{"formula": "CsLiMgTe2", "sg": "C2/m", "xc": "HSE06 hybrid DFT", "calculated band gap [eV]": 3.11}
{"formula": "BS", "sg": "P3̄m1", "measured": "BS (rhombohedral layered r-BS, R-3m): band gap = 3.1 eV (powder, 300 K, UV-visible absorption spectroscopy)", "xc": "DD-r2SCANH", "calculated band gap [eV]": 3.35}
{"formula": "TiAl2", "sg": "Cmcm", "xc": "LDA (VWN)", "DOS within ~0.2 eV of EF [states/eV per atom]": 0.744}
{"formula": "Mg₂Ta₂O₇", "sg": "C2/m", "xc": "r2SCAN meta-GGA", "hole effective mass (harmonic mean over directions) [m0]": 1.590}
{"formula": "Cr₈Al₃C", "sg": "P422", "xc": "DFT-LDA", "DOS within ~0.4 eV of EF [states/eV per atom]": 0.971}
{"formula": "ZnSe", "sg": "P42/mnm", "xc": "r2SCAN meta-GGA", "energy relative to zinc blende [meV atom⁻¹]": 53.17}
{"formula": "FeCoB", "sg": "Ima2", "xc": "TM", "magnetization M [μ_B/atom]": 1.09}
{"formula": "ScAu₂Zn", "sg": "Fm3̄m", "xc": "TM", "volume per atom [Å3/atom]": 17.0}
{"formula": "InAl3AsP3", "sg": "Amm2", "xc": "HSE06 hybrid DFT", "calculated min. direct gap [eV]": 1.818}
{"formula": "monoclinic wolframite-type CuWO4", "sg": "P2/c", "case": "+3% biaxial strain in the (010) plane, other dimensions held", "xc": "vdW-DF-cx", "remark": "not the ground state; doubtful: the run may have ended in a false, metastable or unconverged electronic or spin state", "magnetization M [μ_B/atom]": 0.00}
{"formula": "ordered Na₀.₅Li₀.₅BeSb", "sg": "P3̄m1", "case": "[112̄0] axis strained by +3.6%, remaining dimensions unchanged", "xc": "GW (G0W0@HSE06)", "calculated band gap [eV]": 1.40}
{"formula": "CaSc₂O₄", "sg": "Fd3̄m", "xc": "DFT (PBEsol)", "remark": "without LO-TO splitting", "maximum zone-center phonon frequency (no LO-TO splitting) [cm-1]": 624}
{"formula": "Hf₂Ta₂CN", "sg": "Cmmm", "xc": "optB88-vdW", "volume per atom [Å3/atom]": 14.7}
{"formula": "GaPbIO₆", "sg": "P312", "case": "ε_biax = +1% in the (0001) plane, all other strains zero", "xc": "DD-r2SCANH", "calculated min. direct gap [eV]": 4.358}
{"formula": "In₂Al₄P₃As₃", "sg": "P3m1", "case": "at the lattice parameters of Ga₂Al₄P₃As₃", "xc": "r2SCAN+D4", "remark": "without LO-TO splitting", "maximum zone-center phonon frequency (no LO-TO splitting) [cm-1]": 503}
{"formula": "PdSn₂", "sg": "Fm3̄m", "measured": "PdSn2 (I41/acd): formation enthalpy = -150 kJ/mol (at 300 K, by direct drop calorimetry)", "xc": "DFT (PBEsol)", "E_f [eV atom⁻¹]": -0.43}
{"formula": "TiNi2Cu", "sg": "I-4m2", "xc": "DFT (PBEsol)", "second-order elastic constant C13 [GPa]": 144.1, "second-order elastic constant C33 [GPa]": 295.4, "second-order elastic constant C44 [GPa]": 113.8, "direction-averaged Drude plasma frequency [eV]": 4.107, "free-carrier plasma energy in the ab plane [eV]": 4.420, "direction-averaged ρλ [10⁻¹⁶ Ω m²]": 13.65}
{"formula": "ZrTiW2Si2", "sg": "P4mm", "xc": "HSE06 hybrid DFT", "remark": "without LO-TO splitting", "maximum zone-center phonon frequency (no LO-TO splitting) [cm-1]": 406}
{"formula": "CdZn2Se3", "sg": "Imm2", "case": "at 2 GPa", "xc": "HISS", "calculated band gap [eV]": 2.50}
{"formula": "wolframite-type MgMoO₄", "case": "-3.6% (001) biaxial strain", "measured": "MgMoO4 (C2/m): optical gap = 4.97 eV (the energy at which the edge's Urbach tails converge, from 100 to 500 K, by optical absorption, on a single crystal)", "xc": "HISS", "calculated band gap [eV]": 4.65}
{"formula": "Li₆YLuAs₄", "sg": "C2/m", "xc": "r2SCAN meta-GGA", "remark": "without LO-TO splitting", "maximum zone-center phonon frequency (no LO-TO splitting) [cm-1]": 469}
{"formula": "AlBP₂", "sg": "Cm", "xc": "DFT-LDA", "volume per atom [Å3/atom]": 15.4}
{"formula": "CuAg2C3N3S3", "sg": "Cm", "case": "+3.6% biaxial strain in the (001) plane", "xc": "HSE12s", "calculated min. direct gap [eV]": 3.596, "strain energy [meV atom⁻¹]": 5.739, "mean in-plane stress σ∥ (positive = tensile) [GPa]": 1.264}
{"formula": "SrN₆", "sg": "Fddd", "xc": "r2SCAN meta-GGA", "volume per atom [Å3/atom]": 14.9}
{"formula": "Mn₂CoIn", "sg": "F4̄3m", "case": "-1% (111) biaxial strain", "xc": "CHGNet 0.3.0 (machine-learned potential)", "remark": "not the ground state", "volume per atom [Å3/atom]": 14.2}
{"formula": "ordered In₀.₂₅Ga₀.₇₅N", "sg": "Pmm2", "xc": "DFT (PBEsol)", "volume per atom [Å3/atom]": 12.3}
{"formula": "Hf₄Al₂CF", "sg": "P3̄m1", "xc": "MS-PBEl", "E_f [eV atom⁻¹]": -0.73}
{"formula": "K2MgTiTe4", "sg": "I-42m", "xc": "r2SCAN meta-GGA", "lowest optical-branch frequency at the BZ center (negative for an imaginary mode) [cm-1]": 51.87}
{"formula": "BiTaS₄", "sg": "I4₁/a", "xc": "r2SCAN meta-GGA", "calculated density [g/cm^3]": 5.976, "mean nearest-neighbor separation [angstrom]": 2.387, "lattice constant a [angstrom]": 6.313, "lattice constant c [angstrom]": 14.45, "first-shell ⟨d⟩ at the S site [angstrom]": 2.288}
{"formula": "ordered GaP₀.₂As₀.₆Sb₀.₂", "sg": "Imm2", "xc": "r2SCAN0", "calculated band gap [eV]": 1.98}
{"formula": "Li2InAlSe4", "sg": "I-4", "xc": "HISS", "hole effective mass (harmonic mean over directions) [m0]": 0.638, "G_VRH [GPa]": 18.39, "Young's modulus E in the Hill approximation [GPa]": 47.70, "second-order elastic constant C11 [GPa]": 53.91, "second-order elastic constant C12 [GPa]": 26.58, "second-order elastic constant C13 [GPa]": 34.10}
{"formula": "CsScS₂", "sg": "P6₃/mmc", "xc": "HSE06+BSE", "ground-state direct-exciton binding energy [eV]": 0.580, "lowest bright exciton energy [eV]": 2.991, "BSE refractive index at 589 nm": 2.627}